Calculations on a (101) slab of CaPd2Au4 in I4/mmm (8.4 Å film) with r²SCAN yield a mean distance to the nearest neighbour of 2.773 Å, a distance between the film's outermost nuclei of 6.754 Å and a shortest distance between two atoms of 2.714 Å.

Calculations on a (110) slab of Mg2Pd3Zn in P4/mmm (8.4 Å film) with LDA (remark: doubtful) yield a density of states within about 0.2 eV of the Fermi level of 0.368 states/eV per atom.

Calculations on a neutral Ti vacancy (site 1 of 4) in Ti8Al3 in C2/m (33-atom cell, Al-rich) with TM (remark: doubtful: it includes the strain energy of another functional's geometry) yield a defect formation energy of 2.1 eV.

Calculations on the Pb_{In} defect in Mg7In2Ga2 in C2/m (1 in 6) with LDA (remark: doubtful: it includes the strain energy of another functional's geometry) yield a substitution energy of 0.1 eV.

With r²SCAN, we obtain for the (001) surface of MgGeN2 in P21/c (8.3 Å film) a theoretical band gap of 1.3 eV. Experimentally, MgGeN2 (Pna21) has a band gap of 4.28 eV (film, optical transmittance).

With AM05, we obtain for Rh substituting for Cu in Cu2Al3 in P-3m1 (1 in 18) a density of states within about 0.4 eV of the Fermi level of 0.251 states/eV per atom.

With WC, we obtain for the Pd_{Cu} defect in MgCu2SiS4 in Pmn2_1 (1 in 8) a net spin moment of the cell of 1 μB and a largest spin moment on one atom of 0.415 μB.

With rVV10, we obtain for the Se_{S}^{×} defect (site 2 of 7) in HfSn3S7Se in Cm (24-atom cell, from the pure elements) a defect formation energy of 0.4 eV.

Calculations on ordered RuGe0.5Sn0.5 in P4/mmm with MACE-MPA-0 (machine-learned potential) yield an elastic constant C44 of 55.80 GPa, a Poisson's ratio (Hill average) of 0.351, a longitudinal speed of sound in a polycrystal of 5.196 km/s, a transverse speed of sound in a polycrystal of 2.492 km/s and an elastic Debye temperature of 336.4 K.

With GAM, we obtain for a (010) slab of AgGaS2 in Pna2_1 (4.0 Å film) (remark: doubtful: it includes the strain energy of another functional's geometry) a surface energy of 0.3 J/m².

With AM05, we obtain for a (11-20) slab of Ti4SnBiN2 in P-6m2 (6.4 Å film) (remark: doubtful: it includes the strain energy of another functional's geometry) a surface energy of 1.6 J/m².

Calculations on Co4ZnSi3 in R3 with TM yield a density of states within about 0.4 eV of the Fermi level of 0.469 states/eV per atom, a spin polarisation near the Fermi level of -20.18 % and a largest spin moment on one atom of 0.602 μB.